First-principles data

At the PBEsol level, Ba2PtGa (#160) shows a volume of 36.6 Å³/atom. At the PBEsol level, Rh4Bi4Se3S (R3) (remark: without LO-TO splitting) shows a highest zone-center phonon frequency of 287 cm-1. According to r²SCAN, LuNi3Cu2 (P6/mmm) has a density of states within about 0.4 eV of the Fermi level of 0.786 states/eV per atom and a highest zone-centre vibration of the computed cell of 347.1 cm⁻¹. According to r²SCAN-L, Hf4CuGa (#97) has a volume of 19.0 Å³/atom. According to TASK, AlBr2I (#2) (under 2 GPa pressure) has a theoretical smallest direct gap of 5.375 eV. According to PBEsol, HfPt2Zn (#123) (remark: doubtful) has a mean Fermi velocity of 4.431 10⁵ m/s. In experiments on unstrained AlN (P63mc), the volume is 10.43 Å³/atom (diffraction). According to PBEsol, aluminum nitride (#225) (-2% isotropic strain within the (110) plane) has a volume of 8.0 Å³/atom. According to HSE06, aluminium niobate (#30) (remark: without LO-TO splitting) has a highest zone-center phonon frequency of 897 cm-1. According to MACE-MPA-0 (machine-learned potential), K3RbSnGeAs4 (P1) has a formation energy of -0.40 eV/atom. At the WC level, barium hexafluorotitanate (#166) ([11-20] axis strained uniaxially by +2.4%) shows a theoretical smallest direct gap of 4.673 eV. At the MEAM (force field) level, L10 iron platinum (+3% [100] uniaxial strain, lateral dimensions fixed) shows an energy relative to the unstrained cell of 11.49 meV/atom and a uniaxial stress, positive in tension of 8.786 GPa. At the SevenNet-0 (machine-learned potential) level, Ag2Ga2SeSTe2 (#1) shows a lowest optical phonon at the zone centre (negative if imaginary) of 29.80 cm⁻¹.